compound	symmetry	system	observed	functional	result
TaIrAl2	I-4m2, tetragonal	-	-	MACE-MPA-0 (machine-learned potential)	elastic tensor component C44 59.32 GPa; νH 0.373; polycrystalline longitudinal sound velocity 4.991 km s⁻¹; isotropic aggregate VS 2.245 km s⁻¹; ΘD (elastic) 303.3 K
CuAu-ordered GaAlAs2	P-4m2	+3% uniaxial strain along [100], other dimensions held	-	PBE+D3(BJ)	computed smallest valence-to-conduction band gap at the same k-point 0.928 eV
trigonal Se	-	-	smallest direct gap = 1.95 eV (at an unstated temperature)	r2SCAN+D3(BJ)	computed smallest valence-to-conduction band gap at the same k-point 1.285 eV
Sn2GeSi	Pmm2, orthorhombic	-	-	DFT (LDA)	Hill-averaged shear modulus GH 33.06 GPa; Hill-averaged Young's modulus 83.59 GPa